SnI4 [P-43m] | DFT-LDA | calculated lowest direct bandgap 1.319 eV [expt.: SnI4 (Pa-3): optical gap 2.6 eV (film, UV-vis absorption)]
Hf3TaS6Se2 [C2/m] | r2SCAN+rVV10 | mean density of states in a window of roughly ±0.4 eV centred on EF 0.339 states/eV per atom
ordered Mg0.4Cd0.2Zn0.4S [R3m] | PET-OMat-S (machine-learned potential) | cell volume per atom 22.5 Å³/atom
Cs2GeCl5Br [I4mm] | HSE06 hybrid DFT | E_form -1.48 eV/atom
SrGaSi [Pmmm] | r2SCAN meta-GGA | length of lattice vector a 4.177 Å | length of lattice vector b 4.747 Å | unit cell dimension c 7.229 Å | mass density 4.296 g/cm³ | avg. NN distance rNN 2.715 Å
MgFePt2 [P4/mmm], +1% biaxial strain in the (001) plane, other dimensions held | rVV10 (remark: without LO-TO splitting) | maximum zone-center phonon frequency (no LO-TO splitting) 280 cm⁻¹
ordered Si0.5Ge0.5 [R-3m] | HISS | calculated E_gap 1.19 eV [expt.: Si0.5Ge0.5 (alloy, amorphous): optical gap 1.45 eV (film, hydrogenated a-Si,Ge:H, about 50 at.% Ge, glow discharge, Tauc plot)]
InGaZnO4 [R3m], -2% biaxial strain in the (0001) plane | r2SCAN meta-GGA | elastic strain energy 9.331 meV atom⁻¹ | average in-plane stress (σxx + σyy)/2 (tensile > 0) -6.481 GPa